Computed values

According to r2SCAN+D3(BJ), monoclinic ordered MgVI$_{0.5}$Br$_{3.5}$ (space group No. 8) (remark: not the ground state) has a magnetization M of 0.50 Bohr magnetons per atom.
At the LDA+SOC level, trigonal SnZrS$_2$Te$_2$ (space group No. 156) shows a mean density of states in a window of roughly ±0.2 eV centred on E$_F$ of 0.220 states/eV per atom.
According to r2SCAN, CuAl3 (space group P4/nmm) (on the lattice of AgAl3) has a calculated bandgap of 0.00 eV.
According to PET-MAD-S 1.6+D3(BJ) (machine-learned potential), In3Ga2Al2Sb7 (space group I-4m2) has a heat of formation of -0.20 eV/atom.
At the revTPSS level, tetragonal MoGeP (space group No. 129) shows a mean density of states in a window of roughly ±0.2 eV centred on E$_F$ of 0.761 states/eV per atom.
According to PBEsol, cubic La$_2$CaSe$_4$ (space group No. 227) has an average volume per atom of 33.3 Å^3/atom.
At the HSE06 level, tetragonal ZnCd$_2$SeTe$_2$ (space group No. 119) (+1.2% [001]/[100] shear strain) shows a lowest zone-center optical phonon frequency (negative if imaginary) of 43.30 1/cm.
According to HSE06, triclinic Cu$_2$BeGeTe$_3$Se (space group No. 1) has a calculated bandgap of 0.87 eV.
According to PBEsol+D3, Cs4AuI2Cl (space group P2/m) has a calculated bandgap of 3.38 eV.
According to r2SCAN, orthorhombic Bi$_2$WO$_6$ (bismuth tungsten oxide) (space group No. 41) (under an applied pressure of 8 GPa) has a relative volume variation of -8.291 %.
According to TASK, trigonal Zn$_5$MgO$_6$ (space group No. 156) has a calculated E$_g$ (direct) of 2.415 eV.
At the DD-RSH-CAM level, BaWSe4 (space group I41/amd) (+1% biaxial strain in the (001) plane) shows a calculated bandgap of 2.29 eV.
According to HSE06, monoclinic HfRb$_2$Br$_4$I$_2$ (space group No. 12) (remark: doubtful) has an electron band mass of 1.60 m0.
At the MACE-MPA-0+D3(BJ) (machine-learned potential) level, tetragonal Sc$_2$Sr$_2$O$_5$ (space group No. 123) shows a heat of formation of -3.37 eV/atom.
At the HSE06 level, rhombohedral ordered Mg$_{0.5}$Cd$_{0.5}$O (space group No. 166) (under biaxial strain of +2.4% in the (0001) plane) shows a calculated E$_g$ (direct) of 3.260 eV.
According to r2SCAN, Ba4Y3LuO10 (space group Cm) has an electron band mass of 0.54 m0.
At the HSE12 level, orthorhombic HgPd$_2$Pt$_2$ (space group No. 71) shows a calculated bandgap of 0.00 eV.
According to LDA, cubic CaNaP (space group No. 216) (remark: doubtful) has a hole effective mass (harmonic mean over directions) of 3.453 m0.
According to PBEsol, orthorhombic Nb$_2$TaSi$_6$ (space group No. 21) has a Debye temperature (elastic) of 631.9 K.
At the PBEsol level, tetragonal AlAuRh$_2$ (space group No. 123) shows a lowest zone-center optical phonon frequency (negative if imaginary) of 64.39 1/cm.
At the r2SCAN level, monoclinic GaLaSe$_2$ (space group No. 4) shows a heat of formation of -1.55 eV/atom.
At the PBEsol level, Zn2HgSe2Te (space group Cm) shows an ω$_{max}$(Γ) of the simulation cell of 209.1 1/cm.
In the lab, unstrained NaBr (Fm-3m) shows a band gap of 7.7 eV (single crystal). According to HSE06, rock-salt NaBr (space group Fm-3m) (+3.38% shear strain between [110] and [001]) has a calculated bandgap of 5.27 eV.
In the lab, CaTe (Fm-3m) at ambient pressure shows an optical gap of 4.1 eV. According to HSE06, CaTe (space group P63/mmc) (at 1.5 GPa, started as NiAs type) has a calculated bandgap of 2.34 eV.